AlYLu2O6 (R32) by DFT (LDA) (remark: doubtful: it includes the strain energy of another functional's geometry) => formation energy -3.48 eV/atom
SnCu (R-3m) by DFT (PBE) => volume 19.2 Å³/atom; vs observed: SnCu (P63/mmc): volume 19.33 Å³/atom (diffraction)
HfWTi2O8 (Cmmm) by PET-OMat-S (machine-learned potential) (remark: without LO-TO splitting) => highest zone-center phonon frequency 733 cm-1
Mo3InSe3 (P63/m), +3% uniaxial strain along [11-20], other dimensions held by DFT (PBE) => mean distance to the nearest neighbour 2.748 Å, shortest distance from Se to its first shell of neighbours 2.627 Å, longest distance from Se to its first shell of neighbours 2.714 Å
Pd2Ni2GeSi3 (Pm), -1% biaxial strain in the (001) plane by DFT (PBEsol) => lattice constant a 5.340 Å, lattice constant b 3.371 Å, lattice constant c 5.972 Å, density 7.524 g/cm³, mean distance to the nearest neighbour 2.340 Å, shortest distance from Ge to its first shell of neighbours 2.325 Å
Ta2NbVO10 (Pm), -1.5% uniaxial strain along [001] by DFT (PBE) => volume 13.7 Å³/atom
ordered Hg0.5Cd0.5Te (P-4m2) by DFT (PBE) => volume 36.3 Å³/atom
ordered Si0.5Ge0.5 (P63/mmc) by DFT (r2SCAN) (remark: doubtful: it includes the strain energy of another functional's geometry) => formation energy 0.47 eV/atom
Ag2GaBC2 (P-6m2) by SevenNet-0 (machine-learned potential) => formation energy 0.90 eV/atom
NaLiNb2O6 (R3) by WC (remark: doubtful: it includes the strain energy of another functional's geometry) => formation energy -2.59 eV/atom
PtAg4 (Im-3m) by PET-OMat-S (machine-learned potential) (remark: without LO-TO splitting) => highest zone-center phonon frequency 219 cm-1
Ba2CuMnF9 (P21) by PBE+U => net magnetic moment 0.23 μB/atom
AlWN2 (P-6m2), on the lattice of VWN2 by DFT (r2SCAN) => density of states within about 0.4 eV of the Fermi level 0.337 states/eV per atom
ordered Hg0.5Zn0.5Cl2, two-dimensional structure by hybrid DFT (HSE06) => electron affinity 4.60 eV
MnP-type NiSi (Pnma) by DFT (r2SCAN) => volume 11.9 Å³/atom; vs observed: volume 12.10 Å³/atom (diffraction)
3R-CuInO2 by DFT (PBE) (remark: doubtful) => hole mass (harmonic mean over directions) 3.248 m_e
B2NP (Ima2) by DFT (PBE) => volume 8.9 Å³/atom
cubic perovskite CaSnO3 (Pm-3m) by optB88-vdW => volume 13.5 Å³/atom; vs observed: volume 12.28 Å³/atom (diffraction)
Ge2SeTe (P4/mmm) by DFT (PBEsol) => formation energy -0.14 eV/atom
ZnO (P42/mnm) by DFT (PBE) => volume 13.0 Å³/atom; vs observed: ZnO (P63mc): volume 11.80 Å³/atom (diffraction)
La3YO6 (Pm) by DFT (r2SCAN) (remark: doubtful) => hole mass (harmonic mean over directions) 2.184 m_e
ordered SnS0.5Se0.5, two-dimensional structure by DFT (LDA) => electron affinity 3.63 eV
Ru2GeSi (Pmn21) by DFT (LDA) (remark: doubtful: it includes the strain energy of another functional's geometry) => formation energy -0.39 eV/atom
RbYCdN2 (P222), -2.4% biaxial strain in the (100) plane by DFT (PBEsol) (remark: doubtful) => hole mass (harmonic mean over directions) 1.243 m_e